First-principles data

Crystal & Space group & System & experiment & Functional & Remark & Result \\
\hline
(100) ZrPt$_{7}$Si$_{2}$ surface & I4/mmm & 7.9 Å slab & - & optPBE-vdW & - & work function Φ 5.18 eV \\
(11$\bar{2}$0) RuNiCu$_{2}$ surface & R3m & 6.4 Å slab & - & DFT-HSE06 & - & spin polarization near E$_{F}$ -16.36 %; largest atomic spin magnetic moment 1.192 Bohr magnetons \\
HfNi2Cu & I4/mmm & (100) surface, 3.8 Å film & - & DFT-HSE06 & - & theoretical band-gap energy 0.00 eV \\
(010) YMoN$_{3}$ surface & P2$_{1}$/m & 5.4 Å slab & - & DFT-HSE06 & - & theoretical minimum direct band gap 2.116 eV \\
MgCdSSe & Cm & neutral Mg vacancy (VMg) (next to 1 S and 3 Se), 36 atoms per supercell, pure elements as reference & - & LAK & doubtful: it includes the strain energy of another functional's geometry & energy of formation 5.56 eV \\
TiNb$_{2}$N$_{3}$ & P$\bar{6}$m2 & neutral Nb vacancy (VNb) (site 3 of 3), supercell of 48 atoms & - & r2SCAN+rVV10 & - & density of electronic states g(E) within roughly 0.4 eV on either side of the Fermi level 0.354 states/eV per atom \\
(100) Co$_{4}$Cu surface & I4/m & 8.2 Å slab & - & DFT-HSE06 & - & work function Φ 3.90 eV \\
(10$\bar{1}$0) Sc$_{2}$Ir$_{3}$Zn surface & P$\bar{3}$m1 & 11.5 Å slab & - & DFT-PBEsol & - & theoretical band-gap energy 0.00 eV \\
SrCu$_{3}$Ge$_{2}$ & C2/m & - & - & PET-OMAD-S (machine-learned potential) & - & modulus of rigidity (Hill average) 32.26 GPa; Hill Young's modulus E$_{H}$ 84.55 GPa; ν$_{H}$ 0.310; longitudinal sound velocity v$_{l}$ (polycrystalline) 4.148 km s⁻¹; shear sound speed (polycrystalline) 2.175 km s⁻¹; Θ$_{D}$ (elastic) 280.6 K \\
LiSc$_{2}$RuO$_{6}$ & P2$_{1}$/c & Zr-on-Sc substitution (ZrSc), 1 of 8 replaced & - & DFT-r2SCAN & not the ground state & total spin moment per cell 11 Bohr magnetons; largest atomic spin magnetic moment 1.726 Bohr magnetons \\
Bi$_{4}$MoWO$_{12}$ & Cm & - & - & SG4 & doubtful: it includes the strain energy of another functional's geometry & mixing enthalpy with respect to C2/m Bi$_{2}$WO$_{6}$ and C2/m Bi$_{2}$MoO$_{6}$ -0.323 meV atom⁻¹ \\
ordered Mg$_{0.5}$Cd$_{0.5}$Te & C2/m & - & - & DFT (LDA) & doubtful: the average over energy may be far from the value at the Fermi level itself, and can even change the other way & density of electronic states g(E) within roughly 0.4 eV on either side of the Fermi level 0.362 states/eV per atom \\
(110) NiSn$_{6}$Bi surface & C2/m & 10.3 Å slab & - & DFT (LDA) & - & work function Φ 4.45 eV \\
CuClI & C2/m & two-dimensional structure, layer number N = 1 & - & DFT (LDA) & - & density of electronic states g(E) within roughly 0.2 eV on either side of the Fermi level 0.727 states/eV per atom \\
AsSBr & P2$_{1}$/m & - & - & HSE06+D3 & - & average volume per atom 26.2 Å³/atom \\
(110) W$_{5}$Mo surface & P4/mmm & 4.5 Å slab & - & PET-OMAD-S (machine-learned potential) & - & surface energy σ 3.27 J/m2 \\
Sc$_{6}$CrTe$_{2}$ & P$\bar{6}$2m & Se-on-Te substitution (SeTe), 1 of 6 replaced & - & DFT-HSE06 & - & substitutional energy -0.40 eV \\
Cr2Ni9Sn & P4/mmm & neutral Ni vacancy (site 4 of 4), 48-atom cell, from the pure elements & - & SevenNet-l3i5 (machine-learned potential) & - & energy of formation 1.10 eV \\
PbSnSSe & R3m & (11-20) surface, 4.2 Å film & - & DFT-PBEsol & doubtful: the cells may differ in a second way, such as a distortion that only some of them made, so their differences needn't come from the stated change & VBM depth below vacuum 4.72 eV \\
RhCo8 & I4/mmm & - & - & DFT-PBEsol & - & total magnetic moment per atom 1.53 μ_B/atom \\
CoPdNi$_{2}$ & I$\bar{4}$m2 & neutral Ni-on-Co antisite (NiCo), supercell of 32 atoms & - & DFT-HSE06 & doubtful: the cells may be in different spin or electronic states, so their differences needn't come from the stated change & density of electronic states g(E) within roughly 0.4 eV on either side of the Fermi level 0.345 states/eV per atom; spin polarization near E$_{F}$ -47.86 %; total spin moment per cell 31.84 Bohr magnetons; largest atomic spin magnetic moment 2.374 Bohr magnetons \\
Zr5TaCoGa2 & Ama2 & far pair & - & DFT-PBEsol & - & density of electronic states g(E) within roughly 0.4 eV on either side of the Fermi level 0.996 states/eV per atom; defect–defect interaction energy (negative if attractive) 0.018 eV \\
Mg2YSi2 & P2/m & Sn substituting for Si, 1 in 12 & - & DFT-r2SCAN & - & lattice constant a 4.202 Å; lattice parameter b 4.188 Å; lattice constant c 5.828 Å; ⟨d$_{NN}$⟩ at the dopant site 2.468 Å; volume change per atom 2.113 % \\
WMoSSe3 & P2/m & sheet, 2 layers & - & MACE-MPA-0+D3(BJ) (machine-learned potential) & - & energy of cleavage 0.51 J/m2 \\
HfZr$_{3}$Se$_{6}$Te$_{2}$ & P3m1 & neutral Se self-interstitial (Se$_\text{i}$), supercell of 36 atoms & - & TASK & - & density of electronic states g(E) within roughly 0.4 eV on either side of the Fermi level 0.175 states/eV per atom \\
Co$_{2}$PtNi$_{2}$ & - & thin (10$\bar{1}$1)-oriented layer, with a thickness of about 9 Å, orientation given in the ordered crystal's own axes & - & DFT-r2SCAN & - & total magnetic moment per atom 1.14 μ_B/atom \\
(100) CdBiS$_{2}$Cl surface & C2/m & 12.7 Å slab & - & r2SCAN+D3(BJ) & - & VBM depth below vacuum 5.20 eV \\
CoPt$_{5}$ & - & thin (110)-oriented layer, ~8 Å slab cut parallel to {100} of the cubic parent structure, with Fe occupying the outermost Co sites & - & DFT-HSE06 & - & theoretical band-gap energy 0.00 eV \\
Zr$_{2}$NiGe$_{2}$ & C2/m & Cu-on-Ni substitution (CuNi), 1 of 6 replaced & - & DFT-r2SCAN & - & lattice constant a 9.952 Å; lattice parameter b 3.946 Å; lattice constant c 9.700 Å; mean dopant–neighbour distance over the 4 closest atoms 2.422 Å; volume change per atom 0.349 % \\
Mg6La2Si3 & P31m & neutral Si vacancy, 66-atom cell, from the pure elements & - & DFT-PBEsol & - & energy of formation 1.78 eV \\
Nb$_{2}$Mo$_{2}$S$_{7}$Se & Pm & N-on-S substitution (NS) (site 2 of 7), 1 of 14 replaced & - & rVV10 & - & density of electronic states g(E) within roughly 0.4 eV on either side of the Fermi level 0.576 states/eV per atom \\
chalcopyrite AgGaS$_{2}$ & - & - & a = 5.757, c = 10.304 Å (X-ray diffraction) & DFT-r2SCAN & - & lattice constant a 5.752 Å \\